First-principles data

1. Al6As5Sb (Pmm2): r²SCAN lattice constant a 4.074 Å, lattice constant b 12.24 Å, lattice constant c 5.749 Å
2. Y3ZrRh4 (P4/mmm): r²SCAN lattice constant a 3.351 Å, lattice constant c 13.83 Å
3. hexagonal zirconium monophosphide, S(P) (site 1 of 2), 1/16 substitution: r²SCAN lattice constant a 3.709 Å, lattice constant c 12.52 Å, mean distance from the doped site to its 6 nearest neighbours 2.604 Å, change in volume per atom -0.292 %
4. CoCu (P3m1), Fe substituting for Co (site 5 of 7), 4.76% Fe: GGA-PBEsol lattice constant a 2.472 Å, lattice constant c 28.78 Å, mean distance from the doped site to its 12 nearest neighbours 2.483 Å, change in volume per atom 0.151 %
5. InGa3N2As2 (Cm): r²SCAN lattice constant a 13.97 Å, lattice constant b 3.619 Å, lattice constant c 6.351 Å, density 5.822 g/cm³, mean distance to the nearest neighbour 2.153 Å, β of the conventional cell 116.9 °
6. zirconium tantalum carbide (ZrTa2C3) (C2/c): r²SCAN lattice constant a 5.562 Å, lattice constant b 9.624 Å, lattice constant c 5.550 Å, density 11.60 g/cm³, mean distance to the nearest neighbour 2.240 Å, β of the conventional cell 109.5 °
7. ordered Hf0.5Ti4.5Ge3 (P312): r²SCAN lattice constant a 7.593 Å, lattice constant c 5.265 Å
8. rhodium silicide (RhSi2) (C2/m), Co(Rh) (site 2 of 2), 1/12 substitution: GGA-PBEsol lattice constant a 5.553 Å, lattice constant b 11.01 Å, lattice constant c 5.552 Å, mean distance from the doped site to its 9 nearest neighbours 2.395 Å, change in volume per atom -1.241 %
9. SnGe3S2Te2 (Pm), P(S) (5-fold site), 1/8 substitution: r²SCAN lattice constant a 6.150 Å, lattice constant b 4.011 Å, lattice constant c 8.794 Å, mean distance from the doped site to its 5 nearest neighbours 2.659 Å, change in volume per atom -1.740 %
10. Ti3Al (P63/mmc): r²SCAN lattice constant a 5.749 Å, lattice constant c 4.628 Å [expt.: a = 5.782, c = 4.629 Å (α2, D0_19)]
11. Zr3Ti3Ge2Si (P31m), Bi(Ge), 1/12 substitution: r²SCAN lattice constant a 7.063 Å, lattice constant c 3.780 Å, mean distance from the doped site to its 9 nearest neighbours 2.909 Å, change in volume per atom 1.100 %
12. LiH2AsOF6 (Imma): HSE lattice constant a 7.549 Å, lattice constant b 10.55 Å, lattice constant c 6.353 Å
13. A15 Nb3Te, Se(Te), 6.25% Se doping: r²SCAN lattice constant a 5.261 Å, mean distance from the doped site to its 12 nearest neighbours 2.908 Å, change in volume per atom -0.544 %
14. In2Ga2BAs5 (Cm): HSE lattice constant a 13.25 Å, lattice constant b 3.980 Å, lattice constant c 9.843 Å, density 5.504 g/cm³, mean distance to the nearest neighbour 2.348 Å, β of the conventional cell 118.7 °
15. magnesium lanthanum nickel antimonide (MgLa2Ni4Sb3) (P-4m2): r²SCAN lattice constant a 4.390 Å, lattice constant c 10.28 Å
16. barium scandium copper telluride (BaScCuTe3) (P2_1/m): HSE lattice constant a 9.085 Å, lattice constant b 4.333 Å, lattice constant c 9.766 Å, density 5.659 g/cm³, mean distance to the nearest neighbour 2.891 Å, β of the conventional cell 106.3 °
17. lautite (CuAsS), N(S), 1/8 substitution: r²SCAN lattice constant a 11.18 Å, lattice constant b 3.733 Å, lattice constant c 5.337 Å, mean distance from the doped site to its 4 nearest neighbours 1.927 Å, change in volume per atom -3.666 %
18. hafnium silver sulfide (HfAg3S4) (P-43m): r²SCAN lattice constant a 6.109 Å
19. calcium magnesium oxide (Ca3MgO4) (Pmmm), F(O) (site 2 of 3), 1/16 substitution: r²SCAN lattice constant a 3.271 Å, lattice constant b 4.728 Å, lattice constant c 6.616 Å, mean distance from the doped site to its 6 nearest neighbours 2.422 Å, change in volume per atom 0.331 %
20. vanadium tin sulfide (VSnS4) (Imma): r²SCAN lattice constant a 6.685 Å, lattice constant b 7.458 Å, lattice constant c 10.27 Å, density 3.863 g/cm³, mean distance to the nearest neighbour 2.427 Å, shortest distance between two atoms 2.391 Å
21. Ge2Te3 (R-3m): r2SCAN+rVV10 lattice constant a 3.992 Å, density 6.405 g/cm³, mean distance to the nearest neighbour 2.825 Å
22. ordered Fe3Sn0.5Si0.5 (P4/mmm), Cu(Fe) (8-fold site), 1/24 substitution: GGA-PBEsol lattice constant a 3.963 Å, lattice constant c 5.991 Å, mean distance from the doped site to its 8 nearest neighbours 2.396 Å, change in volume per atom 0.158 %
23. hexagonal molybdenum ditelluride: rev-vdW-DF2 lattice constant a 3.534 Å, lattice constant c 14.06 Å [expt.: a = 3.519, c = 13.963 Å (2H hexagonal, powder, 300 K, X-ray pair distribution function refinement)]
24. Mn-Pt-Ni compound MnPt2Ni9, slab cut parallel to the (0001) plane, ~12 Å slab cut parallel to the {111} planes of the cubic parent structure: GGA-PBEsol lattice constant a 5.055 Å, mean distance to the nearest neighbour 2.486 Å, height between the outermost atoms 10.31 Å